DFT results

## monoclinic C$_{6}$H$_{18}$O$_{6}$P$_{3}$RuS$_{6}$ (space group C2/c, #15)
r2SCAN+rVV10 results
site moments (Ru): 0.68 μB

## rhombohedral NiRh$_{4}$Ga$_{3}$ (space group R$\bar{3}$m, #166)
r²SCAN results
site moments (Ni): 0.97 μB

## monoclinic La$_{8}$CoNi$_{2}$ (space group C2/m, #12)
r²SCAN results
site moments (Co): 0.04 μB

## Zr2Co3Cu4 (space group Fmmm)
r²SCAN results
site moments (Zr): -0.17 μB

## quaternary Heusler MnFeCoSi
r²SCAN results
site moments (Mn): 2.45 μB
site moments (Fe): 2.63 μB
site moments (Co): 1.47 μB
site moments (Si): -0.06 μB
measured: ordered moment 2.22 μB (polycrystal, for Mn, 295 K, XMCD sum rules), ordered moment 0.72 μB (polycrystal, for Fe, 295 K, XMCD sum rules), ordered moment 0.88 μB (polycrystal, for Co, 295 K, XMCD sum rules)

## orthorhombic EuTa$_{6}$O$_{16}$ (space group Amm2, #38)
r²SCAN results
site moments (Eu): 6.65 μB

## tetragonal Y$_{2}$Sc (space group I4/mmm, #139)
r²SCAN results
site moments (Y): -0.12 μB
site moments (Sc): 0.75 μB

## hexagonal Sc$_{2}$Mn$_{3}$Ni (space group P6$_{3}$/mmc, #194)
r²SCAN results
site moments (Sc): -0.24 μB
site moments (Ni): 0.25 μB

## tetragonal MnCo$_{3}$ (space group I4/mmm, #139)
r²SCAN results
site moments (Mn): 3.52 μB
measured: Co0.75Mn0.25 (alloy, Fm-3m): ordered moment 0.21 μB (for Mn, average moment)

## monoclinic VNi$_{3}$Ir (space group Cm, #8)
r²SCAN results
site moments (V): -0.09 μB
site moments (Ir): 0.23 μB

## monoclinic CuMg$_{2}$Nb$_{2}$O$_{8}$ (space group C2/c, #15)
r2SCAN+U results
site moments (Cu): 0.75 μB

## rhombohedral YCmO$_{4}$ (space group R$\bar{3}$m, #166)
r²SCAN results
site moments (Cm): 5.43 μB